Computed values

formula, space group, case, functional, result, observed
NiCo2Ru2Si10, #160, -, r2SCAN, unit-cell edge length a 3.773 Å; lattice constant c 49.25 Å; density 5.410 g/cm³; mean nearest-neighbour distance 2.330 Å; shortest Si–neighbor distance in the first coordination shell 2.247 Å; maximum first-shell bond length around silicon 2.732 Å, -
LiIrF6, R-3, -, PBEsol, net magnetic moment μ 0.25 Bohr magnetons per atom, -
Ta3Al5, Pmmm, -, MACE-MPA-0 (machine-learned potential), atomic volume 16.2 Å^3/atom, -
Ge4S2SeTe, #12, -, LDA, heat of formation -0.32 eV/atom, -
In3Ag5Cu2, #6, at 6 gigapascals, r2SCAN, calculated band gap 0.00 eV, -
AlInO3, #12, -, LDA, heat of formation -2.58 eV/atom, -
Ni4CoSi10, #71, +1.2% (001) biaxial strain, PBEsol, DOS within ~0.4 eV of EF 0.232 states/eV per atom; ΔE vs. the undeformed cell 3.291 meV/atom; mean in-plane stress (negative in compression) 3.349 GPa, -
SnPbSeTe, #160, "-3.6% biaxial strain in (0001), no Poisson relaxation", PBEsol, mean nearest-neighbour distance 2.970 Å; shortest Pb–neighbor distance in the first coordination shell 3.002 Å; maximum first-shell bond length around lead 3.126 Å, -
ordered Ge0.25Si0.75, #156, uniaxial strain ε = -0.8% along [0001], Tersoff (force field), atomic volume 20.5 Å^3/atom, -
Zn5S2Se2Te, Imm2, -, PBEsol, density 5.090 g/cm³; mean nearest-neighbour distance 2.386 Å; unit-cell edge length a 3.972 Å; unit-cell parameter b 19.92 Å; lattice constant c 5.579 Å; average of the 4 shortest interatomic distances from the Zn site 2.434 Å, -
WSiC2, #156, uniaxial strain ε = +1% along [11-20], PET-OMat-S (machine-learned potential), atomic volume 11.7 Å^3/atom, -
BiMn3O8, #166, -, PBEsol, atomic volume 12.8 Å^3/atom, -
β-gallium nitride, -, -, PBEsol, Voigt–Reuss–Hill shear modulus 106.9 GPa; Young's modulus (Voigt–Reuss–Hill average) 269.7 GPa; stiffness matrix element C11 271.1 GPa; stiffness matrix element C12 146.9 GPa; stiffness matrix element C44 153.8 GPa, "C11 285 GPa (4.7 K, picosecond acoustics); GaN (F-43m): Young's modulus 293 GPa (film, Berkovich nanoindentation), C12 149 GPa (film, 515 nm, 295 K, surface Brillouin scattering), C44 157.7 GPa (film, 515 nm, 295 K, surface Brillouin scattering); GaN (P63mc): shear modulus 120 GPa (isotropic average)"
NiRuSi4, #166, -, PBE, heat of formation -0.32 eV/atom, -
ordered Sn0.75Ge0.25O2, #71, -, TPSS, orientationally averaged effective hole mass (harmonic average) 1.375 m_e, -
theta-alumina, -, +1.5% (001) biaxial strain, rigid-ion Morse (force field), atomic volume 9.1 Å^3/atom, unstrained Al2O3 (C2/m): volume 9.37 Å³/atom (diffraction)